| formula | symmetry | system | theory | result | lab value |
|---|---|---|---|---|---|
| theta-Al2O3 | - | ε_biax = -2% in the (001) plane | HSE | computed direct gap Eg,dir 7.174 eV | unstrained Al2O3 (α (corundum), R-3c): band gap = 9.0 eV (approximate value) |
| monoclinic AgHgPO4 | Pc, monoclinic | - | r²SCAN+D3(BJ)-ATM | computed direct gap Eg,dir 1.629 eV | - |
| rhombohedral Cd3Be2Se2Te3 | R3m, rhombohedral | - | HLE16 | computed direct gap Eg,dir 1.494 eV | - |
| elpasolite Cs2LiLaCl6 | - | - | HSE | computed direct gap Eg,dir 6.423 eV | - |
| cubic HfRuIrAl | F-43m, cubic | +1% uniaxial deformation along [111] | HSE | computed direct gap Eg,dir 0.618 eV; total energy per atom referenced to zero strain 1.563 meV atom⁻¹; tension-positive uniaxial stress 3.428 GPa | - |
| monoclinic CdZn3Hg2S5Se | Cm, monoclinic | ε_biax = +2.4% in the (001) plane | HSE | computed direct gap Eg,dir 1.372 eV; total energy per atom referenced to zero strain 9.231 meV atom⁻¹; average of the two in-plane principal stresses (tension taken as positive) 2.615 GPa | - |
| monoclinic Ga3AlPN3 | Pm, monoclinic | -0.8% uniaxial deformation along [100] | r²SCAN | computed direct gap Eg,dir 0.300 eV | - |
| monoclinic Ag3NbS2TeSe | Cm, monoclinic | ε_biax = +2% in the (001) plane | vdW-DF3-opt1 | computed direct gap Eg,dir 1.679 eV | - |
| tetragonal GaN | P42/mnm, tetragonal | - | HSE | computed direct gap Eg,dir 3.193 eV | GaN (P63mc): band gap = 3.34 eV |
| rhombohedral Mg2HgI4 | R-3m, rhombohedral | - | HSE | computed direct gap Eg,dir 3.752 eV | - |
| tetragonal Hg2CuSbS4 | I-42m, tetragonal | - | HSE | computed direct gap Eg,dir 1.519 eV; harmonic mean of the directional hole effective masses 0.773 m_0 | - |
| LaScIn2O6 | R-3 | on the lattice of LaAlIn2O6 | GW (G₀W₀@r²SCAN) | computed direct gap Eg,dir 4.921 eV | - |